Computed values

fresnoite-type K2V3O8, transition: Curie by HSE06 fit to orders -> Weiss temperature θ from exchange constants fitted to HSE06 spin-configuration energies -3 K [experiment: Curie-Weiss temperature = -17 K (along c, from the ⁵¹V NMR shift, on a single crystal)]
Sc3CrO6 (space group R-3), transition: Néel by HSE06 fit to orders -> Weiss temperature θ from exchange constants fitted to HSE06 spin-configuration energies 0.0 K